W2S3Se in R3m, -3.6% biaxial strain in the (0001) plane, other dimensions held by HSE06+D3(BJ) -> calculated band gap 1.36 eV
InGa2AlP4 in I-4 by r2SCAN -> average volume per atom 21.5 Å³ per atom
Cs2PdH6 in Fm-3m, on the lattice of Rb2PdH6 by LDA -> incompressibility 31 GPa
Y4P3 in R-3m, at 4 GPa by r2SCAN -> cell length a 3.937 Å, c lattice constant 37.32 Å, volumetric mass density 4.459 g/cm³, average nearest-neighbour interatomic distance 2.730 Å, average distance from the P site to its 6 nearest neighbors 2.765 Å
LaCu2Ga in P6_3/mmc by SevenNet-0 (machine-learned potential) (remark: doubtful: it relaxed to a cell whose proportions differ from the given one's by over 8%) -> C44 25.15 GPa, Voigt-Reuss-Hill Poisson ratio ν_VRH 0.384, longitudinal sound velocity vl (polycrystalline) 3.786 km s⁻¹, S-wave velocity of the polycrystalline material 1.643 km s⁻¹, elastic Debye temperature θD 206.2 K
YPtMn in Pmma by PET-OMat-S (machine-learned potential) (remark: not the ground state; doubtful: it relaxed to a cell whose proportions differ from the given one's by over 8%) -> softest optical mode frequency at q = 0 (negative if unstable) 37.72 cm⁻¹
SrLi2InGe in I4mm by PBEsol -> ΔEf -0.36 eV per atom
cubic Hf3N4 in I-43d, -1.2% uniaxial strain along [111] by HSE06 -> cell length a 6.684 Å, volumetric mass density 13.16 g/cm³, average nearest-neighbour interatomic distance 2.188 Å, shortest center-to-vertex distance in the Hf coordination polyhedron 2.186 Å, maximum distance from Hf to its first-shell neighbors 2.476 Å, mean strain normal to the load axis 0.360 %; vs expt.: unstrained Hf3N4 (I-43d): a = 6.702 Å (powder); unstrained Hf3N4 (cubic (c-Hf3N4), I-43d): density = 13.06 g/cm³
Cd4Sn3Se2Te5 in R3m, on the lattice of Pb4Sn3Se2Te5 by PBEsol -> average nearest-neighbour interatomic distance 3.101 Å, average distance from the Cd site to its 6 nearest neighbors 3.094 Å
LaTlS2 in R-3m, on the lattice of LaTlSe2 by optB88-vdW -> C13 12.73 GPa, C33 42.81 GPa, C44 13.56 GPa, Voigt-Reuss-Hill Poisson ratio ν_VRH 0.232, longitudinal sound velocity vl (polycrystalline) 3.131 km s⁻¹, S-wave velocity of the polycrystalline material 1.850 km s⁻¹
HfCu4Cd in F-43m by HSE06 -> Voigt-Reuss-Hill Poisson ratio ν_VRH 0.270, longitudinal sound velocity vl (polycrystalline) 4.616 km s⁻¹, S-wave velocity of the polycrystalline material 2.593 km s⁻¹, elastic Debye temperature θD 352.3 K
TiPtSi in P6_3mc by PBEsol (remark: without LO-TO splitting) -> highest phonon wavenumber at q = 0 (without LO–TO splitting) 345 cm⁻¹
BiVO3 in R3c by WC -> magnetic moment 0.40 μB/atom
MnFeCoNi in I-4m2, at 3 GPa by LDA -> orbital contribution to the magnetic moment of the most magnetic element 0.039 μB
YCo2Sb2 in I4/mmm by r2SCAN -> magnetic moment 0.36 μB/atom
TeAsI in Pm, Pm order with 67% unlike pairs by r²SCAN+D3(BJ) -> average volume per atom 32.8 Å³ per atom
CuSn2Te3 in Immm, on the lattice of AgSn2Te3 by PBEsol -> density of states N(E) averaged over approximately EF ± 0.2 eV 0.435 states/eV per atom
MoGeO4 in P-42_1m by r2SCAN -> magnetic moment 0.33 μB/atom
MgTiN2 in I4_1/amd by PET-MAD-S 1.6 (machine-learned potential) -> average volume per atom 9.8 Å³ per atom
MnPdNi5 in Imm2 by PET-OMat-S (machine-learned potential) (remark: without LO-TO splitting) -> highest phonon wavenumber at q = 0 (without LO–TO splitting) 269 cm⁻¹
Hf5Mo4 in P-3m1 by WC -> calculated band gap 0.00 eV
SrRu2GeAs in Cm by vdW-DF3-opt1 (remark: doubtful: it includes the strain energy of another functional's geometry) -> ΔEf -0.61 eV per atom
SnGe3Te4 in Pmmm, at 0.5 GPa by r2SCAN -> maximum distance from Ge to its first-shell neighbors 3.046 Å, volume change -0.948 %
Sc4RuNi in I422, at 4 GPa by HSE06 -> density of states N(E) averaged over approximately EF ± 0.2 eV 0.710 states/eV per atom, Hill-averaged shear modulus GH 21.10 GPa, Hill-averaged Young's modulus 59.48 GPa, C11 158.8 GPa, C12 119.8 GPa, C13 58.07 GPa